DFT results

| Crystal | Symmetry | System | Method | Remark | Result | experiment |
|---|---|---|---|---|---|---|
| Ni5Cu | P-6m2, #187 | - | PBEsol | - | a-axis lattice constant 2.453 angstrom; c-axis lattice parameter 12.14 angstrom; calculated density 9.369 g/cm^3; mean nearest-neighbour distance 2.451 angstrom | - |
| ZrTa2Ti3Ge2Si | Amm2, #38 | - | PBEsol | - | atomic volume 16.3 Å^3/atom | - |
| In4PN2Sb | I-4 | - | PBEsol | - | optical reflectance for 589 nm light 38.51 %; 589 nm refractive index 3.537; extinction coefficient k at 589 nm 1.557; 193 nm refractive index 1.630; extinction coefficient k at 193 nm 2.205 | - |
| HfNiC2 | P4/nmm, #129 | - | PET-OMat-S (machine-learned potential) | - | atomic volume 10.1 Å^3/atom | - |
| CrAl4 | I4/m, #87 | ferromagnetic order | PBEsol | - | magnetic moment 0.09 μB/atom | - |
| PbRhO3 | P63/mmc | - | LDA | - | N(E) within ~0.2 eV of EF 0.548 states/eV per atom | - |
| Ta2ZrS2Se4 | P3m1, #156 | - | r²SCAN+D3(BJ) | - | atomic volume 22.9 Å^3/atom | - |
| MoSi2 | P6_422, #181 | in the TaSi2 lattice | WC | doubtful: the gap is so narrow that the bands may be crossed or inverted | theoretical min. direct gap 0.335 eV | - |
| SnHg3S4 | P-43m, #215 | - | HSE06 | - | enthalpy of formation -0.19 eV/atom | - |
| ordered PtSe1.8Te0.2 | Cm, #8 | -3.6% [001] uniaxial strain | rev-vdW-DF2 | - | N(E) within ~0.4 eV of EF 0.318 states/eV per atom; energy relative to the unstrained structure 6.107 meV atom⁻¹; uniaxial stress σ (positive in tension) -2.516 GPa | - |
| NiPtAl2 | P4/mmm, #123 | [100]–[001] shear strain: +3% | PET-OMat-S (machine-learned potential) | - | energy relative to the unstrained structure 3.543 meV atom⁻¹; shear component of the stress tensor 2.782 GPa | - |
| C5FeO5 | C2/c, #15 | - | MACE-MPA-0+D3(BJ) (machine-learned potential) | - | atomic volume 16.3 Å^3/atom | volume 16.01 Å³/atom (diffraction) |
| W3Cr2 | P4/mmm, #123 | - | r²SCAN | - | atomic volume 14.2 Å^3/atom | - |
| FeGaAl | P4_2/mmc, #131 | - | SevenNet-l3i5 (machine-learned potential) | not the ground state | G_VRH 60.15 GPa; Young's modulus E in the Hill approximation 154.5 GPa; elastic stiffness constant C11 210.3 GPa; elastic stiffness constant C12 33.80 GPa; elastic stiffness constant C13 86.45 GPa; elastic stiffness constant C33 265.6 GPa | - |
| BaAgCu2 | R-3m, #166 | - | HSE06 | - | atomic volume 24.4 Å^3/atom | - |
| MnNi5Ga4 | P4/mmm | at 20 GPa | AM05 | - | magnetic moment 0.40 μB/atom | - |